DFT results

Rb2Li4Ac2Bi3Sb in Cm; SevenNet-l3i5 (machine-learned potential); formation energy -0.63 eV/atom
ZrCu2Si2 in I4/mmm; SevenNet-0 (machine-learned potential); formation energy -0.49 eV/atom
Ag₂AsCs₂PRb₂ in Pm; DFT-PBEsol; formation energy -0.34 eV/atom
O₃SbSr in R3; DFT-r2SCAN; formation energy -2.21 eV/atom
copper indium disulfide in Pnma; r2SCAN+SOC (remark: doubtful: it includes the strain energy of another functional's geometry); formation energy -0.59 eV/atom; vs measured: CuInS2 (I-42d): formation enthalpy -222 kJ/mol (give or take 0.034, from 902 to 1,110 K, by Knudsen-cell mass spectrometry)
C₅Mo₄SiW₂ in P3m1; DFT (LDA) (remark: doubtful: it includes the strain energy of another functional's geometry); formation energy -0.20 eV/atom
Mg-Al-Sc-Cd compound MgAl₃Sc₂Cd₂ in Immm; DFT (LDA) (remark: doubtful: it includes the strain energy of another functional's geometry); formation energy -0.30 eV/atom
Sr-Au-Cu compound SrAu₂Cu in R3̄m; r2SCAN+SOC (remark: doubtful: it includes the strain energy of another functional's geometry); formation energy -0.50 eV/atom